Calculated properties

## In₃Te (Pnma, no. 62), (001) surface, 16.1 Å thick
HSE results
remark: doubtful
electronic DOS in a window of about ±0.2 eV centered on the Fermi energy: 0.301 states/eV per atom

## Hf₂ZrS₂Se₄ (C2/m, no. 12)
rVV10 results
ΔEf: -1.43 eV/atom

## FeIr₂Pd (R3̄m, no. 166), (112̄0) surface, 4.0 Å thick
HSE results
remark: doubtful: it includes the strain energy of another functional's geometry
surface energy γ: 2.37 J m⁻²

## GaAl₂PSb₂ (P1, no. 1), neutral Al-site vacancy (V_Al) (site 4 of 4), 24-site supercell, all Δμ = 0 relative to the elemental phases
r²SCAN results
remark: doubtful
formation energy E_f: 3.04 eV

## zinc-blende ZnTe, Sn replacing Zn (Sn_Zn), 1/16 substitution
OFR2 results
remark: doubtful: it includes the strain energy of another functional's geometry
energy of substitution: 1.84 eV

## HfTa₂Nb₂, (0001) film, around 10 Å in thickness, indices relative to the ordered structure's axes, outermost Ta exchanged for Ti
LDA+SOC results
electronic DOS in a window of about ±0.2 eV centered on the Fermi energy: 1.770 states/eV per atom
maximum local spin moment: 0.000 μB

## La4YSe5 (I4/mmm)
r²SCAN results
electronic DOS in a window of about ±0.2 eV centered on the Fermi energy: 0.592 states/eV per atom

## In₃PAs₂ (Pm, no. 6)
optB86b-vdW results
calculated bandgap: 0.00 eV
observed: In3PAs2 (alloy, F-43m): band gap 0.7 eV (0 K, transmission edge and photoluminescence)